First-principles data

1. α-TiAu, uniaxial [001] strain of -1.6%: CHGNet 0.3.0 (machine-learned potential) (remark: doubtful: it relaxed to a cell whose proportions differ from the given one's by over 8%) volume 17.3 Å³/atom; vs observed: unstrained TiAu (Pm-3m): volume 17.23 Å³/atom (diffraction)
2. Zr$_{3}$NiLiCuAl$_{3}$ (space group P-62c), at p = 6 GPa: vdW-DF2 volume 16.5 Å³/atom
3. CrPt$_{6}$In (space group P4/mmm): OFR2 net magnetic moment 0.31 μB/atom
4. Sb2AgTe4 (space group P3m1): HSE density of states within about 0.2 eV of the Fermi level 0.366 states/eV per atom
5. Na$_{2}$YBiTe$_{4}$ (space group P2/m): LDA (remark: doubtful: it includes the strain energy of another functional's geometry) formation energy -0.91 eV/atom
6. Si$_{2}$H$_{2}$Cl$_{4}$ (space group P2$_{1}$/c), at p = 4 GPa: HISS computed smallest direct gap 6.228 eV
7. Au$_{4}$B (space group R-3m): LDA (remark: doubtful: it includes the strain energy of another functional's geometry) formation energy 0.29 eV/atom
8. SnSi$_{8}$C (space group R3m), at p = 6 GPa: GGA-PBEsol density of states within about 0.2 eV of the Fermi level 0.181 states/eV per atom
9. V$_{2}$Cr$_{3}$Ru (space group R-3m): GGA-PBEsol density of states within about 0.2 eV of the Fermi level 1.592 states/eV per atom, spin polarisation near the Fermi level 4.54 %, largest spin moment on one atom 0.169 μB
10. SrCd$_{6}$As$_{2}$ (space group P4/mmm), at p = 3 GPa: LDA (remark: doubtful) density of states within about 0.2 eV of the Fermi level 0.360 states/eV per atom
11. Pt2P (space group P4/mmm): SCAN+rVV10 formation energy -0.31 eV/atom
12. MgAu$_{5}$Zn$_{2}$ (space group I4/mmm): PET-MAD-S 1.6 (machine-learned potential) formation energy -0.31 eV/atom
13. HfTa$_{2}$TiO$_{8}$ (space group P2/m): SCAN computed band gap 0.00 eV
14. La$_{2}$Ir$_{4}$GaSi$_{3}$ (space group P-4m2): r²SCAN lattice constant a 4.206 Å, lattice constant c 10.09 Å, density 11.17 g/cm³, mean distance to the nearest neighbour 2.594 Å
15. Cd$_{5}$ZnS$_{2}$Te$_{4}$ (space group Cm): r²SCAN lattice constant a 22.81 Å, lattice constant b 4.429 Å, lattice constant c 7.696 Å, density 5.447 g/cm³, mean distance to the nearest neighbour 2.612 Å, β of the conventional cell 109.5 °
16. TiNi$_{3}$ (space group Pmmn): r²SCAN (remark: doubtful: the average over energy may be far from the value at the Fermi level itself, and can even change the other way) density of states within about 0.2 eV of the Fermi level 0.465 states/eV per atom
17. NiPbF6 (space group R-3): EV93 computed band gap 0.77 eV
18. Sn$_{2}$Cd$_{2}$SeTe$_{3}$ (space group I4/mmm): GGA-PBEsol volume 27.6 Å³/atom
19. CoIr$_{3}$ (space group I4/mmm), at the lattice parameters of CoPt$_{3}$: LDA density of states within about 0.2 eV of the Fermi level 1.275 states/eV per atom, mean Fermi velocity 4.045 10⁵ m/s, spin polarisation near the Fermi level 1.10 %, largest spin moment on one atom 1.075 μB, magnetocrystalline anisotropy (positive for an easy axis) -0.556 meV/atom, magnetocrystalline anisotropy per volume (positive for an easy axis) -6.480 MJ/m³
20. MgBePbSiAs$_{4}$ (space group C2): PET-MAD-S 1.6+D3(BJ) (machine-learned potential) shear modulus (Hill average) 33.04 GPa, Young's modulus (Hill average) 84.06 GPa, Poisson's ratio (Hill average) 0.272, longitudinal speed of sound in a polycrystal 4.550 km/s, transverse speed of sound in a polycrystal 2.546 km/s, elastic Debye temperature 296.1 K
21. Co$_{3}$Au$_{3}$Sn$_{2}$ (space group Pm), uniaxial [010] strain of -2%: HSE12s net magnetic moment 0.00 μB/atom
22. Ga3BP2Sb2 (space group Cm): SevenNet-l3i5 (machine-learned potential) volume 22.0 Å³/atom
23. MgSc2SiN4 (space group I-42m), on the lattice of MgGa2SiN4: DSH computed smallest direct gap 4.761 eV
24. NaSr$_{3}$Pd (space group I4mm): GGA-PBEsol computed band gap 0.00 eV